Simulation summary

* La10OSe14 in I41/acd: AM05 V/N 26 Å³/atom [measured: volume = 26.70 Å³/atom (293 K, diffraction)]
* K2SO4 in Pnma: PBE formation energy from the elements -1.9 eV/atom [measured: formation enthalpy = -1434 kJ/mol (298 K)]